Simulation summary

Q: What does MS-B86bl give for the (10-11) surface of Co4Cu in R-3m (8.5 Å thick)?
A: The work function φ is 4.4 eV.

Q: What does r2SCAN+D3(BJ) give for Sb2Ga2SSe5 in Cm?
A: The volume is 24 Å³/atom.

Task: estimate the OFR2 result for a neutral Ca-on-Mg antisite in Ca2Mg6Y in P6/mmm (27-atom cell, from the pure elements) (remark: doubtful: it includes the strain energy of another functional's geometry).
Answer: formation enthalpy 0.4 eV

Task: estimate the r2SCAN+SOC result for Zn substituting for Pd in L12 TiPd3 in Pm-3m (1 in 24).
Answer: substitution energy 1.0 eV

Q: What does PBEsol give for TaNbW2Mo4 in P2/m (remark: doubtful)?
A: The ΔE_mix vs. P2/m TaNb3Mo4 and P2/m TaW3Mo4 is -17.53 meV/atom.

Q: What does HISS give for a film with its surfaces parallel to the (100) planes of MgHf2Ni2 (around 7 Å in thickness, indices relative to the ordered structure's axes)?
A: The work function φ is 4.1 eV.

Q: What does HISS give for the (001) surface of NbPt2Pd6 in C2/m (5.9 Å thick) (remark: doubtful: it includes the strain energy of another functional's geometry)?
A: The surface energy γ is 1.5 J/m².

Q: What does optPBE-vdW give for Sc substituting for La in LaZnSbS in R-3m (1 in 8)?
A: The substitution energy is 1.2 eV.

Task: estimate the r2SCAN+rVV10 result for TiMn2S6 in P-3m1.
Answer: DOS near EF (about ±0.4 eV) 0.142 states/eV per atom, spin polarisation near the Fermi level 26.42 % and maximum site-projected spin moment 3.134 Bohr magnetons

Q: What does HISS+SOC give for the (110) surface of V3Ir in Fm-3m (8.4 Å thick)?
A: The computed Eg is 0.0 eV.
As measured, bulk V3Ir (A15, Pm-3n) has a band gap of 0 eV (a metal, no gap).

Q: What does HSE06 give for a Mg-on-La substitution in LaNi2O4 in C2/c (site fraction 1/4) (remark: doubtful: the cell isn't fully relaxed)?
A: The computed width of the largest electronic gap close to EF is 0.647 eV, the computed HOMO-LUMO gap is 0.647 eV, the total magnetic moment per cell is 5 Bohr magnetons and the maximum site-projected spin moment is 0.840 Bohr magnetons.

Q: What does PBEsol give for a Mo-on-Fe substitution in CuFeSb in R-3m (site fraction 1/8)?
A: The unit-cell edge length a is 4.072 Å, the c lattice constant is 19.92 Å, the mean distance between the dopant and its 11 nearest neighbours is 2.650 Å and the relative variation of the volume per atom is 2.158 %.

Q: What does HSE06 give for the (100) surface of ZnTa2O6 in Imm2 (11.3 Å thick)?
A: The average distance from each atom to its closest neighbor is 1.859 Å, the z_max − z_min of the slab's atomic positions is 10.66 Å and the closest atom–atom distance is 1.814 Å.

Task: estimate the r²SCAN result for Ga2Al3PAs4 in R3m.
Answer: unit-cell edge length a 3.983 Å and c lattice constant 48.77 Å

Q: What does r²SCAN give for a neutral Ge-site vacancy (site 2 of 4) in Sn7Ge4Si in P3m1 (36-atom supercell, elemental reference states)?
A: The formation enthalpy is 2.1 eV.

Task: estimate the PET-MAD-S 1.6 (machine-learned potential) result for the (100) surface of Sr3Au2In7 in C2/m (5.0 Å thick).
Answer: surface energy γ 0.6 J/m²

Q: What does PET-OMat-S (machine-learned potential) give for Ca5Mg4Y in P4/mmm?
A: The volume is 32 Å³/atom.

Task: estimate the r2SCAN+rVV10 result for a Sb-on-Sn substitution (site 1 of 7) in CdSn7O8 in P4mm (site fraction 1/14).
Answer: substitution energy 1.2 eV

Task: estimate the rVV10 result for CuInSe2 in C2.
Answer: VRH shear modulus G 12.25 GPa, polycrystalline Young's modulus (Hill) 32.30 GPa and Poisson's ratio (Voigt–Reuss–Hill average) 0.318
When CuInSe2 (I-42d) is measured, the shear modulus is 21.81 GPa (polycrystal, 295 K, from pulse-echo speeds of sound) and the Poisson's ratio is 0.35 (polycrystal, 295 K, from pulse-echo speeds of sound). When CuInSe2 (chalcopyrite, I-42d) is measured, the Young's modulus is 68.8 GPa (ultrasound).

Task: estimate the r2SCAN+rVV10 result for W3SeS in Cmcm.
Answer: formation energy 0.0 eV/atom

Task: estimate the r²SCAN result for a neutral Ti-site vacancy (site 1 of 3) in Ti5Co6Cu in C2/m (24-site supercell).
Answer: mean outward displacement of first-shell atoms from the defect site 0.021 Å and largest host-atom relaxation distance 0.174 Å

Q: What does r²SCAN give for the (110) surface of ScPtAgZn in F-43m (6.8 Å film)?
A: The DOS near EF (about ±0.2 eV) is 0.582 states/eV per atom.

Task: estimate the mBEEF result for neutral antisite Ca on the Ru sublattice in CaRu2C2 in I4/mmm (25-site supercell).
Answer: DOS near EF (about ±0.4 eV) 0.347 states/eV per atom

Q: What does r²SCAN give for the (010) surface of Ag2Pd3Sn in C2/m (4.2 Å thick)?
A: The surface energy γ is 1.2 J/m².

Q: What does r²SCAN give for neutral antisite Au on the Ga sublattice (site 2 of 3) in Ca4AuGa3 in Pmm2 (32-site supercell)?
A: The largest host-atom relaxation distance is 0.068 Å.

Q: What does vdW-DF2 give for the (010) surface of LaRuSi2 in P21/m (4.1 Å film) (remark: doubtful: it includes the strain energy of another functional's geometry)?
A: The surface energy γ is 0.9 J/m².

Task: estimate the PBEsol result for the (101) surface of La4YGa5 in P4/mmm (3.6 Å thick).
Answer: computed Eg 0.0 eV

Task: estimate the r²SCAN result for Cd substituting for Ga (site 1 of 5) in InGa5P2As4 in Pmm2 (1 in 10).
Answer: substitution energy 1.4 eV

Task: estimate the r²SCAN result for the (001) surface of CdAs2 in P4_12_12 (15.5 Å thick).
Answer: computed Eg (direct) 1.527 eV

Q: What does DD-RSH-CAM give for a Mn-on-Ru substitution in OsRuP4 in P2/m (site fraction 1/8)?
A: The computed width of the largest electronic gap close to EF is 0.439 eV, the computed HOMO-LUMO gap is 0.439 eV, the total magnetic moment per cell is 1 Bohr magnetons and the maximum site-projected spin moment is 2.205 Bohr magnetons.

Task: estimate the rMS-RPBEl result for In4AlP2As3 in Cm.
Answer: hole effective mass (harmonic mean over directions) 0.129 m_0

Task: estimate the r2SCAN+rVV10 result for ZrTaMo2S8 in P-6m2.
Answer: DOS near EF (about ±0.4 eV) 0.285 states/eV per atom